Simulation summary

With HSE06, we obtain for monoclinic BiAlPAs [Cm] a calculated band gap of 0.50 eV. Calculations on SnPb4S2Te3 [I4mm] with HSE06 yield a volume of 31.3 Å³/atom. Calculations on orthorhombic Pt5Al3 [Pbam] with rev-vdW-DF2 yield a density of states within about 0.4 eV of the Fermi level of 0.289 states/eV per atom. Calculations on rhombohedral B5PAs3Sb [R3m] ((0001) biaxial strain, ε = -0.5%) with TASK yield a calculated smallest direct gap of 1.891 eV. With r2SCAN, we obtain for tetragonal Li6LaSc [P4/mmm] a volume of 22.9 Å³/atom. Calculations on HfRuRhIn [P-43m] (+1.5% biaxial strain in the (111) plane) with PET-OMAD-S (machine-learned potential) yield an energy relative to the unstrained cell of 7.718 meV/atom and a mean in-plane stress, positive in tension of 4.965 GPa. With PBEsol, we obtain for Hf8Mo [I4/mmm] a volume of 20.7 Å³/atom. Calculations on Hg2Be4SeTe5 [P3m1] with HSEsol yield a calculated band gap of 0.70 eV. Calculations on alpha-KrF2 (1.5 GPa) with vdW-DF2 yield a mean electron mass of 1.05 m_e. With PET-OMat-S (machine-learned potential), we obtain for TiMnAu4Zn2 [P4/mmm] a bulk modulus of 118 GPa. With r2SCAN, we obtain for cubic Ba2ZrPdO6 [Fm-3m] a volume of 13.8 Å³/atom. With r2SCAN, we obtain for Co2PdPtFe8 [C2/m] a bulk modulus of 182 GPa. With PBEsol, we obtain for orthorhombic Fe3PtPdNi7 [Fmmm] (80% unlike-species pairs, Fmmm ordering) a volume of 11.5 Å³/atom. With B1WC, we obtain for monoclinic BaSrGeS4 [P21/m] a calculated band gap of 3.58 eV. With r2SCAN, we obtain for orthorhombic SbGa2NAs2 [Imm2] an energy of formation of 0.05 eV/atom. With HSE06, we obtain for tetragonal WSi8 [I4/mmm] an energy of formation of 0.48 eV/atom. Calculations on ScF3 [P63/mmc] with PBEsol yield a hole mass (harmonic mean over directions) of 2.082 m_e. With SCAN+rVV10, we obtain for trigonal Ta3Nb2WC6 [P3m1] a density of states within about 0.4 eV of the Fermi level of 0.356 states/eV per atom. With HISS, we obtain for monoclinic Fe2PdCo6 [C2/m] a net moment of 2.00 μB/atom. Calculations on C2H4N2Te2 [P21/c] (on the lattice of C2H4N2Se2) with r2SCAN yield a mean electron mass of 0.88 m_e. With PET-OMat-S (machine-learned potential), we obtain for trigonal MgHg5SeTe5 [P3m1] (remark: without LO-TO splitting) a top optical phonon of 235 cm-1. With HSE06, we obtain for rhombohedral Mg2Zn2S3Te [R3m] (using the Mg2Cd2S3Te cell parameters) a calculated band gap of 1.09 eV. With r2SCAN+D4, we obtain for orthorhombic AgH2OCl [Pmma] ((001) biaxial strain, ε = +2%) a volume of 13.7 Å³/atom. Calculations on Mg3Hg4Se2Te5 [R3m] with r2SCAN yield a density of 6.083 g/cm³, a mean distance to the nearest neighbour of 2.740 Å, a lattice constant a of 4.525 Å, a lattice constant c of 77.20 Å and a mean distance from the Mg site to its 4 nearest neighbours of 2.719 Å. Calculations on HfTi3Se8 [C2/m] (at 0.5 GPa) with revTPSS yield a density of states within about 0.4 eV of the Fermi level of 0.259 states/eV per atom. Calculations on Ga4Al3P2As5 [Imm2] (at 1 GPa) with PBEsol yield a volume of 21.7 Å³/atom. With r2SCAN, we obtain for tetragonal ordered PbSe0.5S0.5 [P4/mmm] ([001], [110] shear strain component = +1.5%) a calculated band gap of 0.53 eV. When unstrained PbSe0.5S0.5 (alloy, Fm-3m) is measured, the band gap is 0.33 eV (300 K). Calculations on rhombohedral CsRhS2 [R-3m] with PBEsol yield a lowest optical phonon at the zone centre (negative if imaginary) of 69.83 cm⁻¹. With PET-OMat-S (machine-learned potential), we obtain for trigonal Co3CuIn2 [P3m1] (4.5 GPa) a volume of 14.5 Å³/atom. Calculations on K3CrO8 [I-42m] with r2SCAN yield a volume of 14.2 Å³/atom. Measurements on it find a volume of 14.14 Å³/atom (173 K, diffraction). With MACE-MPA-0 (machine-learned potential), we obtain for tetragonal ScNbMnFe [P4/nmm] an energy relative to the F-43m order of 3.534 meV/atom. Calculations on triclinic ZnAs2F12 [P-1] with rev-vdW-DF2 (remark: doubtful) yield a hole mass (harmonic mean over directions) of 5.457 m_e.